{"formula": "Ni3FeAg2O8", "sg": "R-3m", "xc": "MACE-MPA-0 (machine-learned potential)", "lowest q = 0 optical phonon frequency ν_opt (minus sign if imaginary) [cm-1]": 62.98}
{"formula": "cubic potassium niobate", "xc": "DFT (PBEsol)", "atomic volume [Å³ per atom]": 12.6, "experimental value": "KNbO3 (P4mm): volume 12.98 Å³/atom (diffraction)"}
{"formula": "AlGaAg2S4", "sg": "Aem2", "xc": "DFT (PBEsol)", "remark": "doubtful: it includes the strain energy of another functional's geometry", "formation enthalpy [eV per atom]": -0.57}
{"formula": "Ca2NCl (calcium nitride chloride)", "sg": "P-3m1", "xc": "DFT (PBE)", "atomic volume [Å³ per atom]": 19.6}
{"formula": "Ga (gallium)", "sg": "I-43d", "case": "-1% biaxial strain in the (111) plane", "xc": "DFT (PBE)", "electronic DOS in a window of about ±0.2 eV centered on the Fermi energy [states/eV per atom]": 0.427, "E_strained − E_unstrained [meV per atom]": 0.394, "mean biaxial stress (tension positive) [GPa]": -0.526}
{"formula": "Ga4PAs3", "sg": "Cm", "xc": "PET-MAD-S 1.6 (machine-learned potential)", "formation enthalpy [eV per atom]": -0.46}
{"formula": "SrSnO3", "sg": "Pm-3m", "case": "at 20 GPa", "xc": "rigid-ion Morse (force field)", "remark": "without LO-TO splitting", "ω_max(Γ) [cm-1]": 870}
{"formula": "Sc3GaN4", "sg": "C2/m", "case": "on the lattice of Sc3InN4", "xc": "DFT (PBEsol)", "computed lowest direct band-gap energy E_dir [eV]": 1.223}
{"formula": "Ba2AlTaO6", "sg": "P4/mmm", "xc": "revPBE", "hole effective mass (harmonic mean over directions) [m0]": 1.447}
{"formula": "Ir5Ru", "sg": "C2/m", "xc": "WC", "computed electronic band gap [eV]": 0.00}
{"formula": "Rb2PdBr4 (rubidium tetrabromopalladate)", "sg": "P4/mmm", "xc": "DFT (PBEsol)", "lowest q = 0 optical phonon frequency ν_opt (minus sign if imaginary) [cm-1]": 55.16, "average electronic part of the relative permittivity": 3.067, "directionally averaged long-wavelength refractive index": 1.751}
{"formula": "MoSnSe4", "sg": "P2/m", "xc": "r2SCAN meta-GGA", "electronic DOS in a window of about ±0.2 eV centered on the Fermi energy [states/eV per atom]": 0.493}
{"formula": "GaNiAgCu", "sg": "F-43m", "xc": "DFT (PBEsol)", "remark": "doubtful: it includes the strain energy of another functional's geometry", "formation enthalpy [eV per atom]": -0.05}
{"formula": "CTi3O8", "sg": "P3m1", "xc": "HSEsol", "computed electronic band gap [eV]": 4.20}
{"formula": "AlB3N3As", "sg": "Pmm2", "xc": "r2SCAN+D3(BJ)", "remark": "doubtful", "electron effective mass m* [m0]": 0.62}
{"formula": "Al3AsSb2", "sg": "P3m1", "xc": "HSE06 hybrid DFT", "computed lowest direct band-gap energy E_dir [eV]": 1.017}
{"formula": "Y2O2Te (yttrium oxytelluride)", "sg": "I4/mmm", "xc": "DFT (PBEsol)", "calculated density [g/cc]": 6.021, "mean NN distance [Å]": 2.459, "a-axis lattice constant [Å]": 3.889, "lattice constant c [Å]": 12.30, "⟨d⟩ from the Y site to its 4 NNs [Å]": 2.223}
{"formula": "Ni3CoSi8", "sg": "Cmmm", "case": "-0.8% uniaxial strain along [010]", "xc": "DFT (PBEsol)", "electronic DOS in a window of about ±0.4 eV centered on the Fermi energy [states/eV per atom]": 0.191, "E_strained − E_unstrained [meV per atom]": 0.387, "σ (uniaxial, tension positive) [GPa]": -1.074}
{"formula": "NiCoFe2", "sg": "P4/mmm", "xc": "DFT (PBEsol)", "total magnetic moment per atom [μ_B/atom]": 1.60}
{"formula": "LiNa2KO2", "sg": "I4mm", "xc": "r2SCAN meta-GGA", "electron effective mass m* [m0]": 0.42}
{"formula": "GaAlP2", "sg": "P-4m2", "xc": "DFT (PBE)", "remark": "without LO-TO splitting", "ω_max(Γ) [cm-1]": 423}
{"formula": "MgO", "sg": "Fm-3m", "xc": "PET-MAD-S 1.6 (machine-learned potential)", "bulk modulus B_0 [GPa]": 163, "experimental value": "bulk modulus 164 GPa"}
{"formula": "Ti2ZrHfO8", "sg": "Pm", "xc": "SevenNet-l3i5 (machine-learned potential)", "atomic volume [Å³ per atom]": 11.2}
{"formula": "Ga2O3 (gallium oxide)", "sg": "R-3", "xc": "CHGNet 0.3.0 (machine-learned potential)", "atomic volume [Å³ per atom]": 10.6, "experimental value": "Ga2O3 (C2/m): volume 10.44 Å³/atom (273 K, diffraction)"}